compound, symmetry, case, method, remark, result, observed
K2CaPdF6, R-3, -, hybrid DFT (HSE06), -, formation energy per atom -2.79 eV/atom, -
CoMnSi2N4, P21, -, DFT (r2SCAN), -, V/N 10.4 Å³ per atom, -
Mn2Bi3, Ibam, -, DFT (r2SCAN), -, mass density 9.34 g/cm³; cohesive energy per atom 2.52 eV/atom; density of states at the Fermi level 0.553 per eV per atom, -
NaLiMn2O5, P-1, -, r²SCAN+U, the magnetic order is undecided, net spin moment 0.67 Bohr magnetons per atom, -
KBaSb2O6, Fm-3m, -, DFT (r2SCAN), -, net spin moment 0.00 Bohr magnetons per atom, -
Eu3IF5, P-6m2, -, "r²SCAN+U, with Eu²⁺ and U = 5 eV", -, r2SCAN+U band gap including 4f electrons 3.28 eV, -
KGdSiTe4, Pnma, -, DFT (r2SCAN), -, mass density 4.58 g/cm³; energy relative to the most stable decomposition products 89 meV per atom; cohesive energy per atom 3.56 eV/atom, -
LiBC, P6_3/mmc, -, DFT (r2SCAN), -, mass density 2.17 g/cm³; energy relative to the most stable decomposition products -87 meV per atom; cohesive energy per atom 5.58 eV/atom, -
Sr2ZnGe2O7, P-42_1m, -, r²SCANh, -, calculated minimum vertical gap between the valence and conduction bands 4.77 eV; mass density 4.69 g/cm³; energy relative to the most stable decomposition products -20 meV per atom, "band gap = 4.31 eV (powder, 295 K, diffuse reflectance)"
Li2O3(O2), Cm, -, DFT (r2SCAN), -, mass density 2.28 g/cm³; energy relative to the most stable decomposition products 107 meV per atom; cohesive energy per atom 3.26 eV/atom; density of states at the Fermi level 0.20 per eV per atom, -
ScSnSeSCl, Pnma, NSP calculation, DFT-PBE, -, formation energy per atom -1.33 eV/atom, -
RaSr2TeO6, I-4, -, DFT (r2SCAN), -, V/N 15.7 Å³ per atom, -
ScMnCo, Imma, -, DFT (r2SCAN), -, highest magnetic moment on any atom 3.16 μB; magnetic polarization J 0.94 T; magnitude of the spin polarisation of the Fermi-level density of states 26 %; energy of the lowest non-ferromagnetic order relative to the ferromagnetic state 42 meV per magnetic atom, -
LaBe2B2, I4/mmm, -, DFT (r2SCAN), -, calculated VBM–CBM gap 0.00 eV, -
MnV4O5, Immm, -, r²SCAN+U, -, net spin moment 0.00 Bohr magnetons per atom, -
Y3BiSe2S4, P2_1/m, -, r²SCAN+D4, -, formation energy per atom -1.83 eV/atom, -
Ti2B5, R-3m, -, DFT (r2SCAN), -, net spin moment 0.00 Bohr magnetons per atom, -
HfCuGe2, P4/nmm, -, DFT (r2SCAN), -, net spin moment 0.00 Bohr magnetons per atom, -
RbAcSiSe4, P2_1, -, r²SCAN+rVV10, -, mass density 5.07 g/cm³; cohesive energy per atom 4.43 eV/atom, -
MgGe2Se3, P-3m1, -, DFT (r2SCAN), -, high-frequency dielectric constant ε∞ (r2SCAN) 16.88, -
Na2MnTeO6, P-31c, -, DFT-PBE, -, net spin moment 0.00 Bohr magnetons per atom, -
AgCu6O8, Fm-3m, -, DFT (r2SCAN), -, formation energy per atom -0.57 eV/atom, -
KAgC2, P4/mmm, -, DFT (r2SCAN), -, formation energy per atom 0.32 eV/atom, -
Cs2Co2O5, P321, -, r²SCAN+U, -, net spin moment 0.00 Bohr magnetons per atom, -
Mn3Cl2, P-3m1, -, DFT (r2SCAN), the magnetic order is undecided, highest magnetic moment on any atom 4.15 μB; magnetic polarization J 0.00 T; magnitude of the spin polarisation of the Fermi-level density of states 0.0 %; energy of the lowest non-ferromagnetic order relative to the ferromagnetic state -262 meV per magnetic atom, -
KBa(CO3)F, P-6m2, -, r²SCAN+rVV10, -, formation energy per atom -2.56 eV/atom, -
K2PtS2, Immm, -, hybrid DFT (HSE06), -, calculated minimum vertical gap between the valence and conduction bands 3.06 eV; mass density 4.59 g/cm³; energy relative to the most stable decomposition products -97 meV per atom, -
LaIr4B, P6/mmm, NSP calculation, DFT (r2SCAN), -, mass density 15.95 g/cm³; cohesive energy per atom 6.97 eV/atom; density of states at the Fermi level 0.63 per eV per atom, -
Cs2ReI6, Fm-3m, -, r²SCAN+rVV10, -, highest magnetic moment on any atom 2.12 μB; magnetic polarization J 0.00 T; energy of the lowest non-ferromagnetic order relative to the ferromagnetic state -16 meV per magnetic atom, -
Cr2PtAu, P4/mmm, -, DFT-PBE, -, net spin moment 0.00 Bohr magnetons per atom, -
K2GeTeS2, C2/m, -, r²SCAN+rVV10, -, net spin moment 0.00 Bohr magnetons per atom, -
OsSbP, P2_1/c, -, DFT (r2SCAN), -, V/N 18.0 Å³ per atom, -